Computed values

Mg₂ZnCd₅O₈ [Pm] was studied in r2SCAN meta-GGA, where its formation energy from the elements equals -1.64 eV/atom. Within HSE06@PBE, a (0001)-oriented film of LiNbO₃ (about 9 Å thick, with H for the outermost Li) is found to have a theoretical smallest valence-to-conduction band gap at the same k-point of 5.377 eV. beta-GaSe [P63/mmc] was studied in PET-MAD-S 1.6+D3(BJ) (machine-learned potential), where its volume equals 24.4 Å3/atom. In the lab, it shows a volume of 24.13 Å³/atom (diffraction). Within DFT-LDA, a (100) slab of BaCoNiAs₂ [I-4m2] (5.9 Å film) is found to have a work function Φ of 3.05 eV.